Simulation summary

Formula; Space group; expt.; Method; Result
α-AgGaO2; -; a = 2.991, c = 18.555 Å (3-layer polytype, powder XRD); r2SCANh; "lattice constant a 2.977 Å; lattice constant c 18.568 Å"
Al4BaSe7; Pc; -; BLYP; "lattice constant a 7.865 Å; lattice constant b 6.810 Å; lattice constant c 15.391 Å; cell angle β 120.63 degrees"
Al2Ca3O12Si3 garnet; -; a = 11.87 Å (grossularite); BEEF-vdW; lattice constant a 11.974 Å
BiCsGeS4; P2_1/c; -; LDA; "lattice constant a 6.470 Å; lattice constant b 6.682 Å; lattice constant c 18.707 Å; cell angle β 112.63 degrees"
B6BrK3O10; R3m; a = 10.125, c = 8.869 Å (296 K, diffraction); HSEsol; "lattice constant a 10.044 Å; lattice constant c 8.840 Å"
O11Pb2Se2V2; P-1; -; GGA-PBEsol; "lattice constant a 6.813 Å; lattice constant b 7.153 Å; lattice constant c 9.799 Å; cell angle α 96.85 degrees; cell angle β 93.19 degrees; cell angle γ 95.62 degrees"
Li2GeO3; Cmc21; a = 9.634, b = 5.481, c = 4.843 Å (diffraction, on the paper's own axes); r2SCAN+D3; "lattice constant a 9.529 Å; lattice constant b 5.413 Å; lattice constant c 4.824 Å"
wurtzite BeO; -; a = 2.69, c = 4.34 Å (bromellite, wurtzite type); GGA-PBE; "lattice constant a 2.712 Å; lattice constant c 4.404 Å"